CdHf3N4 (cadmium hafnium nitride) (Pm-3m, cubic) by DFT (PBEsol) => volume per atom 11.8 Å^3/atom
Sc-Pd-Au-Ag compound Sc2PdAuAg2 (Amm2, orthorhombic) by LAK (remark: doubtful: it includes the strain energy of another functional's geometry) => E_mix (ref. ScAuAg and ScPdAg, both I4mm) -3.681 meV per atom
PbSi4O9 (C2, monoclinic) by DFT (LDA) (remark: doubtful) => hole conductivity effective mass (directional harmonic mean) 2.509 m_e
MgScAlHfN4 (P2/m, monoclinic) by MS0 => volume per atom 10.4 Å^3/atom
Nb2WMo (Fm-3m) by DFT (r2SCAN) => electron-phonon resistivity at 300 K 4.6 micro-ohm cm
Sc-Ru-Ni compound Sc2RuNi (P4/mmm, tetragonal) by OFR2 => formation enthalpy -0.56 eV/atom
KNbS3 (potassium niobium sulfide) (Amm2, orthorhombic) by TASK => hole conductivity effective mass (directional harmonic mean) 0.582 m_e
SrPbO3 (strontium plumbate) (R-3, rhombohedral) by SevenNet-0 (machine-learned potential) => formation enthalpy -1.79 eV/atom; vs measured: SrPbO3 (Pnma): formation enthalpy = -949.4 kJ/mol, or -1.968 eV/atom (powder, 298.15 K, isoperibol solution calorimetry in 6M HCl)